Formula	Space group	Case	experiment	Theory	Remark	Result
tetragonal SrRhAl$_4$Si$_2$	P4/mmm	-	-	HSE06	-	calculated band gap 0.00 eV
monoclinic In$_4$Al$_3$P$_6$Sb	Cm	sheared by +1.5% between the [001] and [010] axes	-	PBEsol+D3(BJ)	-	calculated band gap 0.94 eV
SrAuAs	Cmcm	-	-	HSE06	-	calculated band gap 0.00 eV
Cu2In2B	Immm	-	-	r²SCAN	-	density of states within about 0.2 eV of the Fermi level 0.342 states/eV per atom
orthorhombic CoNiB$_2$	Amm2	at 8 gigapascals	-	PET-OMat-S (machine-learned potential)	-	volume 7.7 Å³ per atom
orthorhombic FeIr$_5$	Cmmm	+2.4% [100] uniaxial strain	-	PET-OMat-S (machine-learned potential)	-	highest zone-centre vibration of the computed cell 208.3 cm⁻¹; energy relative to the unstrained cell 8.069 meV/atom; uniaxial stress, positive in tension 7.673 GPa
rhombohedral calcium metagermanate (CaGeO$_3$)	R$\bar{3}$	-	CaGeO3 (P-1): formation enthalpy = -1280 kJ/mol (298 K, thermochemical tables)	r²SCAN	-	formation energy -2.45 eV per atom
trigonal TiTa$_2$CN$_2$	P3m1	-	-	HSE06	-	magnetic moment 0.05 μB per atom
cubic HfTa$_3$P$_4$	Pm$\bar{3}$m	-	-	r2SCAN+rVV10+SOC	-	volume 16.3 Å³ per atom
monoclinic ordered Na$_{0.75}$Li$_{0.25}$Cl$_{0.5}$I$_{0.5}$	C2	-	-	PBEsol	-	transverse speed of sound in a polycrystal 0.971 km/s; elastic Debye temperature 102.7 K
tetragonal YRhSi	P4/nmm	-	-	PET-OMat-S (machine-learned potential)	-	volume 18.9 Å³ per atom
rhombohedral NaIrS$_2$	R$\bar{3}$m	-	-	GW (G0W0 from r2SCAN)	-	calculated band gap 1.92 eV
trigonal CdZn$_2$Se$_2$Te	P3m1	-	-	PET-OMat-S (machine-learned potential)	-	bulk modulus 45 GPa
triclinic SnPbGe$_2$Si$_8$	P1	-1.2% (010) biaxial strain	-	PET-OMat-S (machine-learned potential)	without LO-TO splitting	highest zone-center phonon 496 cm⁻¹
monoclinic ordered Ge$_{0.5}$Sn$_{0.5}$O$_2$	P2/c	-	-	PBEsol	-	shear modulus (Hill average) 100.4 GPa; Young's modulus (Hill average) 259.6 GPa; Poisson's ratio (Hill average) 0.293; longitudinal speed of sound in a polycrystal 7.149 km/s; transverse speed of sound in a polycrystal 3.870 km/s
VNiSi	C2/m	-	-	LDA	-	calculated band gap 0.00 eV